Simulation summary

crystal; space group; case; method; volume per atom [Å³ per atom]; experiment
beta-tin nitride; -; -; PBE+D3(BJ); 17.2; -
Li7Ge2; Cmmm; -; rev-vdW-DF2; 15.8; -
ordered Sn0.25Si0.75; R3m; -1.5% uniaxial strain along [0001]; RPBE; 24.5; -
NbTiAlC; P-6m2; -; PET-OMAD-S (machine-learned potential); 13.9; -
La5LuO9; Cm; -; r2SCAN; 15.9; -
NaLaMo2O8; I-4; at 4 GPa; PBEsol; 12.9; -
ThPt2Si2; I4/mmm; -2.4% biaxial strain in the (100) plane; PBEsol; 17.2; -
ordered Hf0.25Ti0.75N; Pm-3m; -; vdW-DF-C09; 10.0; -
Sc3BiO6; R3; R3 order with 50% unlike pairs; MACE-MPA-0 (machine-learned potential); 13.1; -
ZnTe; F-43m; +2.25% biaxial strain in the (001) plane; bond-order (force field); 27.8; unstrained ZnTe (F-43m): volume = 28.22 Å³/atom (diffraction)
fluorite-type CoSi2; Fm-3m; at 3 GPa; PBE; 12.6; CoSi2 (Fm-3m) at ambient pressure: volume = 12.87 Å³/atom (diffraction)
LiAg2Sn; Pm-3m; -; MACE-MPA-0 (machine-learned potential); 18.6; LiAg2Sn (Fm-3m): volume = 17.90 Å³/atom (293 K, diffraction)
cadmium tin arsenide (CdSnAs2); P-4m2; -; r2SCAN+D3(BJ); 27.9; -
In2GaAlN4; Cm; -; PBE; 13.5; -
AgIn2Au; Cmmm; -; LDA; 20.1; -
thortveitite-type In2Ge2O7; C2/m; +1.2% uniaxial strain along [001]; MACE-MPA-0+D3(BJ) (machine-learned potential); 13.3; unstrained In2Ge2O7 (C2/m): volume = 12.73 Å³/atom (300 K, diffraction)
Mo3ReS8; P-6m2; at 1.5 GPa; PBE+D3(BJ); 16.7; -
Rb2CuSbBr6; P-3m1; -; MACE-MPA-0 (machine-learned potential); 34.8; -
LaSi2TaO8; I-4m2; -; PBEsol; 11.7; -
GaAlP2; R3m; R3m order with 12% unlike pairs; PBE; 20.9; -
cubic zinc sulfide; -; -3.6% biaxial strain in the (001) plane; r2SCAN; 18.9; unstrained ZnS (F-43m): volume = 19.09 Å³/atom (diffraction)
FeWSn2; P2_1; +2.4% biaxial strain in the (010) plane; PET-OMat-S (machine-learned potential); 18.7; -
Na3Cl2Br; P-6m2; -1.5% biaxial strain in the (0001) plane; r2SCAN; 23.0; -
ordered Sn0.5Si0.5O2; P2; +1.6% biaxial strain in the (100) plane; rigid-ion Morse (force field); 15.1; -